Calculated properties

Cu5 Pt1 (#47); PET-OMat-S (machine-learned potential) (remark: without LO-TO splitting); highest phonon wavenumber at q = 0 (without LO–TO splitting) 232 cm-1
Cs2PdI6 (Fm-3m), +2% uniaxial strain along [110]; DFT-PBE (remark: without LO-TO splitting); highest phonon wavenumber at q = 0 (without LO–TO splitting) 193 cm-1
Br3 I1 Mg2 (#187); DFT (LDA) (remark: without LO-TO splitting); highest phonon wavenumber at q = 0 (without LO–TO splitting) 298 cm-1
Cd1 Hg1 S1 Te1 (#156), biaxially strained by +2% in the (0001) plane; PW91 (remark: without LO-TO splitting); highest phonon wavenumber at q = 0 (without LO–TO splitting) 248 cm-1
Ge3 Si1 (#156); PET-OMAD-S (machine-learned potential) (remark: without LO-TO splitting); highest phonon wavenumber at q = 0 (without LO–TO splitting) 389 cm-1
RbCl (Pm-3m), -1.2% biaxial strain in the (110) plane; DFT-PBEsol (remark: without LO-TO splitting); highest phonon wavenumber at q = 0 (without LO–TO splitting) 114 cm-1 [experiment: RbCl (Fm-3m): highest zone-centre phonon 118 cm⁻¹ (film, far-infrared transmission)]
Fe2Pt2Ni (I4mm); PET-OMat-S (machine-learned potential) (remark: without LO-TO splitting); highest phonon wavenumber at q = 0 (without LO–TO splitting) 263 cm-1
Sc2AlN3 (I4/mmm), +1.2% biaxial strain in the (110) plane; DFT-PBE (remark: without LO-TO splitting); highest phonon wavenumber at q = 0 (without LO–TO splitting) 678 cm-1
Hf1 O6 Pb1 Sn1 Sr1 (#47), external pressure of 12 GPa; DFT-PBE (remark: without LO-TO splitting); highest phonon wavenumber at q = 0 (without LO–TO splitting) 864 cm-1
zirconium(IV) sulfide, 2D slab, uniaxial Δa/a0 = +0.75%, with a the shortest lattice vector; GFN1-xTB (tight binding) (remark: without LO-TO splitting); highest phonon wavenumber at q = 0 (without LO–TO splitting) 281 cm-1
Ge1 O4 Sn1 (#65), -1.5% strain applied along the [001] axis; PET-MAD-S 1.6 (machine-learned potential) (remark: without LO-TO splitting); highest phonon wavenumber at q = 0 (without LO–TO splitting) 804 cm-1
La2Rh2Li (P4/mbm); DFT-PBEsol (remark: without LO-TO splitting); highest phonon wavenumber at q = 0 (without LO–TO splitting) 284 cm-1